Calculated properties

We ran r2SCAN+rVV10 on TiVI6 (P-31m) and found that its average volume per atom is 35.5 A^3/atom.
As measured, ZrO2 (P42/nmc) has a volume of 11.13 Å³/atom (diffraction). When t-zirconia is calculated with r2SCANh, the average volume per atom is 11.2 A^3/atom.
When MnCuZn (Imma, #74) is calculated with PBE, the average volume per atom is 13.6 A^3/atom.
When RuOF3 (P42/mnm, #136) is calculated with r2SCAN+rVV10, the average volume per atom is 12.3 A^3/atom.